How well do first-principles methods describe Tl-2212 (Tl2Ba2CaCu2O8)?

Density
- expt.: 7.46 g/cm³ (2212, theoretical density of ideal crystal)
- calculated, r²SCAN+U: 7.04 g/cm³
- calculated, r²SCAN: 7.322 g/cm³

Bulk modulus
- expt.: 120 GPa (adiabatic)
- calculated, r²SCAN: 90.4 GPa

Lattice constant a
- expt.: 3.855 Å (Tl-2212, tetragonal)
- expt.: 3.856 Å (Tl-2212, oxygen content 8+delta)
- expt.: 3.85 Å (2212 layered perovskite, main phase of sample with nominal composition Tl2Ba2Ca2Cu3O10+x, powder X-ray diffraction)
- expt.: 3.86 Å (Bi2212 type)
- calculated, SCAN: 3.849 Å
- calculated, r²SCAN+U: 3.863 Å
- calculated, BLYP: 3.938 Å
- calculated, vdW-DF-cx: 3.832 Å
- calculated, PBE0: 3.865 Å
- calculated, LDA: 3.763 Å
- calculated, GGA-PBE: 3.884 Å
- calculated, optB88-vdW: 3.866 Å
- calculated, PBE+D3: 3.849 Å
- calculated, r²SCAN: 3.846 Å
- calculated, r²SCAN0: 3.844 Å
- calculated, GGA-PBEsol: 3.814 Å
- calculated, HSE: 3.867 Å
- calculated, r²SCAN+D4: 3.835 Å

Lattice constant c
- expt.: 29.26 Å (Tl2212, oxygen content 8+δ)
- expt.: 29.31 Å (2212)
- expt.: 29.55 Å (2212, tetragonal)
- expt.: 29.4 Å (tetragonal, 2212)
- calculated, vdW-DF2: 30.81 Å
- calculated, PBE+D3: 29.97 Å
- calculated, LAK: 30.27 Å
- calculated, LDA: 29.44 Å
- calculated, r²SCAN+D4: 29.87 Å
- calculated, PBE0: 29.95 Å
- calculated, rev-vdW-DF2: 29.93 Å
- calculated, BLYP: 30.84 Å
- calculated, GGA-PBE: 30.34 Å
- calculated, HSE: 29.96 Å
- calculated, r²SCAN: 29.98 Å
- calculated, MS2: 29.8 Å
- calculated, vdW-DF3-opt2: 29.87 Å
- calculated, GGA-PBEsol: 29.79 Å

Debye temperature
- expt.: 255 K (calorimetric, low-temperature limit)
- expt.: 250 K (calorimetric, low-temperature limit, approximate)
- calculated, RPBE: 298 K
- calculated, GGA-PBEsol: 344 K
- calculated, PBE0: 346 K
- calculated, vdW-DF3-opt2: 345 K
- calculated, rev-vdW-DF2: 343 K
- calculated, r²SCAN+D4: 354 K
- calculated, LDA: 359 K
- calculated, BLYP: 308 K
- calculated, HSE: 344 K
- calculated, GGA-PBE: 323 K
- calculated, r²SCAN: 350 K
- calculated, r²SCAN0: 364 K
- calculated, PBE+D3: 340 K
- calculated, BEEF-vdW: 324 K

Volume
- expt.: 14.52 Å³/atom (diffraction)
- calculated, rVV10: 15.21 Å³/atom
- calculated, optB88-vdW: 14.95 Å³/atom
- calculated, LDA: 13.9 Å³/atom
- calculated, r²SCANh: 14.77 Å³/atom
- calculated, LAK: 15.4 Å³/atom
- calculated, r²SCAN: 14.79 Å³/atom
- calculated, HSE: 14.93 Å³/atom
- calculated, RPBE: 15.97 Å³/atom
- calculated, GGA-PBEsol: 14.47 Å³/atom
- calculated, r²SCAN+rVV10: 14.55 Å³/atom
- calculated, GGA-PBE: 15.26 Å³/atom
- calculated, AM05: 14.65 Å³/atom
- calculated, PBE0: 14.92 Å³/atom
- calculated, revPBE+D3: 14.86 Å³/atom